vanadium iron carbide (VFeC) in P3m1, No. 156; DFT-PBEsol; magnetic moment per atom: 0.3 μB per atom
intermetallic IrRhNiAl3 in P4mm, No. 99; PET-OMat-S (machine-learned potential); average volume per atom: 13 Å3/atom
Re3Te2Se2Br, 2D sheet, +0.5% biaxial strain in its plane; DFT-PBEsol; valence band maximum below the vacuum level: 5.9 eV
ordered LiTa0.5Nb0.5O3 in R-3, No. 148, +1% uniaxial strain along [1-100]; DFT-PBEsol; lattice parameter along the a axis: 5.204 Å; length of lattice vector c: 13.68 Å; D_calc: 5.992 g cm⁻³; mean nearest-neighbor separation: 1.984 Å; distance from tantalum to the closest atom in its first coordination shell: 1.983 Å; distance from Ta to its farthest first-shell neighbor: 1.987 Å
hafnium niobium nitride (Hf2Nb3N5) in R-3m, No. 166; PET-MAD-S 1.6 (machine-learned potential); average volume per atom: 11 Å3/atom
WSSe in P-6m2; rev-vdW-DF2; D_calc: 8.481 g cm⁻³; mean nearest-neighbor separation: 2.482 Å
W5HfCN5 in P3m1; PET-OMAD-S (machine-learned potential); E_f: -0.3 eV atom⁻¹
potassium lanthanum zirconium oxide (KLaZr2O6) in I-42m, No. 121, -3.6% biaxial strain in the (001) plane; DFT-r2SCAN; lattice parameter along the a axis: 5.539 Å; length of lattice vector c: 8.652 Å; D_calc: 5.710 g cm⁻³; mean nearest-neighbor separation: 2.176 Å; distance from potassium to the closest atom in its first coordination shell: 2.770 Å; distance from K to its farthest first-shell neighbor: 3.514 Å
AlBNP in P-6m2, No. 187, -2% biaxial strain in the (0001) plane; PBE+D3(BJ); average volume per atom: 13 Å3/atom
RbAgS in P4/nmm; DFT-PBEsol; E_f: -0.6 eV atom⁻¹
tin silicide (SnSi5) in P3m1, No. 156, on the lattice of GeSi5; GFN1-xTB (tight binding); G_VRH: 32.74 GPa; Hill-averaged Young's modulus: 88.60 GPa; single-crystal elastic constant C11: 148.5 GPa; single-crystal elastic constant C12: 78.45 GPa; single-crystal elastic constant C13: 68.33 GPa; single-crystal elastic constant C33: 177.6 GPa
GeBiSb3Te7 in P3m1; rev-vdW-DF2; average volume per atom: 32 Å3/atom
intermetallic PdCuSnBi in P3m1, No. 156; DFT-r2SCAN; DOS near E_F (about ±0.2 eV): 0.366 states/eV per atom; Fermi velocity averaged over the Fermi surface: 9.878 10⁵ m/s
lanthanum scandium carbide (La3ScC) in Pm-3m, No. 221; DFT-PBEsol; frequency of the lowest Γ-point optical mode (negative values denote imaginary frequencies): 47.66 cm⁻¹
cobalt lead hydride (CoPbH3) in Cmcm, No. 63; DFT-r2SCAN; DOS near E_F (about ±0.2 eV): 0.463 states/eV per atom
PbSrFeBiO6 in F-43m, at 4 GPa; DFT-HSE06; calculated electronic band gap: 0.0 eV
intermetallic ErCoGa5 in P4/mmm, No. 123; DFT-r2SCAN; DOS near E_F (about ±0.2 eV): 0.857 states/eV per atom; spin polarization around the Fermi energy: -66.54 %; maximum site-projected spin moment: 2.669 μB
sodium silver oxide (NaAgO) in F-43m, No. 216; DFT-r2SCAN; average volume per atom: 15 Å3/atom [expt.: NaAgO (I-4m2): volume 17.37 Å³/atom (diffraction)]
ZrCoBi in F-43m, +1.5% uniaxial strain along [110], other dimensions held; DFT-PBEsol; mean nearest-neighbor separation: 2.659 Å; distance from bismuth to the closest atom in its first coordination shell: 2.665 Å; distance from Bi to its farthest first-shell neighbor: 2.680 Å
Ge2SbAuTe5 in P3m1, No. 156, -1% biaxial strain in the (0001) plane; rev-vdW-DF2; lattice parameter along the a axis: 4.203 Å; length of lattice vector c: 16.11 Å; D_calc: 7.425 g cm⁻³; mean nearest-neighbor separation: 2.933 Å; distance from germanium to the closest atom in its first coordination shell: 2.934 Å; distance from Ge to its farthest first-shell neighbor: 3.002 Å
diamond-cubic Ge in Fd-3m, No. 227; SevenNet-l3i5 (machine-learned potential); G_VRH: 26.77 GPa; Hill-averaged Young's modulus: 69.96 GPa; single-crystal elastic constant C11: 92.59 GPa; single-crystal elastic constant C12: 44.19 GPa; single-crystal elastic constant C44: 28.63 GPa; VRH Poisson's ratio: 0.307 [expt.: shear modulus 52 GPa (diamond cubic, 300 K, square root of c44(c11-c12)/2 from single-crystal constants), Young's modulus 130.3 GPa (cubic, 298 K), C11 126 GPa (diamond, 300 K), C12 48 GPa (cubic, single crystal, 298 K), C44 68.3 GPa (single crystal, 300 K), Poisson's ratio 0.28]
RbO4Cl in F-43m; PBE+D3(BJ); frequency of the lowest Γ-point optical mode (negative values denote imaginary frequencies): -58.67 cm⁻¹
TiSe2, sheet; DFT-PBEsol; work function: 5.3 eV
ordered Ga0.5Al0.5N in P3m1, No. 156; DFT (LDA); E_f: -1.2 eV atom⁻¹
molybdenum oxide (MoO2) in I41/amd, No. 141; rev-vdW-DF2; DOS near E_F (about ±0.2 eV): 0.553 states/eV per atom; spin polarization around the Fermi energy: 63.38 %; maximum site-projected spin moment: 1.621 μB; total energy with respect to the Fd-3m structure: -71.49 meV per atom
niobium phosphide (NbP) in I41md, No. 109, +0.75% biaxial strain in the (001) plane; DFT-PBE (remark: without LO-TO splitting); highest optical phonon frequency at Γ: 378 cm⁻¹ [expt.: unstrained NbP (I41md): highest zone-centre phonon 391 cm⁻¹ (single crystal, Raman at room temperature)]
ordered Ta0.25Nb0.75C in Cmmm, No. 65; PET-OMAD-S (machine-learned potential); E_f: -0.6 eV atom⁻¹
molybdenum chromium oxide (MoCrO6) in Amm2, No. 38; PBE0; calculated lowest direct bandgap: 4.072 eV
SrBiO2I in Cmcm, +1% biaxial strain in the (010) plane, other dimensions held; DFT-PBEsol; strain energy: 1.648 meV per atom; average in-plane stress (σ_xx + σ_yy)/2 (tensile > 0): 1.328 GPa
ordered In0.5Ga0.5P0.5Sb0.5 in Pm, No. 6, +1.5% biaxial strain in the (001) plane; DFT-PBE; distance from Ga to its farthest first-shell neighbor: 2.730 Å; out-of-plane strain ε_⊥ for the (001) orientation: -1.007 %
copper cobalt germanide (CuCo2Ge2) in Pmma, No. 51; r²SCAN+rVV10; DOS near E_F (about ±0.2 eV): 0.414 states/eV per atom; spin polarization around the Fermi energy: -0.61 %; maximum site-projected spin moment: 0.833 μB
magnesium cadmium tin oxide (Mg2CdSn5O8) in Pm, No. 6; rev-vdW-DF2; E_f: -1.6 eV atom⁻¹